Calculated properties

AgO (silver(II) oxide) (space group P4₂/mmc) / PBEsol / room-temperature resistivity: 77.5 μΩ·cm
LiCaZnF₆ (space group P312) / PBEsol / V/N: 12.2 Å³/atom
magnesiocoulsonite (MgV₂O₄), +1.6% uniaxial strain along [001], other dimensions held / MS-B86bl (remark: not the ground state) / total magnetic moment per atom: 0.57 μ_B/atom
TiMoSi3C5 (space group P3m1) / MS2 (remark: doubtful: it includes the strain energy of another functional's geometry) / E_form: 0.10 eV atom⁻¹
In₃B₂P₄Sb (space group R3m) / r2SCAN / density: 4.934 g/cm^3 / mean nearest-neighbour (NN) spacing: 2.287 Å / unit-cell edge length a: 3.489 Å / length of lattice vector c: 58.59 Å / average of the 4 shortest interatomic distances from the B site: 2.069 Å
Ta₂Mo₂CN (space group P-3m1) / r2SCAN / E_form: -0.43 eV atom⁻¹
In₄N₃Sb (space group Pmm2) / HSE12s / density of electronic states g(E) within roughly 0.4 eV on either side of the Fermi level: 0.141 states/eV per atom
ZrNbAs2 (space group P63mc) / HSE06 / density of electronic states g(E) within roughly 0.2 eV on either side of the Fermi level: 0.409 states/eV per atom
GaAl₄P₄Bi (space group R3m) / GFN1-xTB (tight binding) / V/N: 24.3 Å³/atom
Cs₂PbCl₂I₂ (space group I4/mmm) / HSE06 / computed band gap: 3.15 eV [measured: optical gap = 3.04 eV]
ordered Hf₀.₅Ti₀.₅Cu₂In (space group P4/mmm) / PBEsol / V/N: 15.2 Å³/atom
ZrPdNiGe (space group F-43m) / r2SCAN / E_form: -0.52 eV atom⁻¹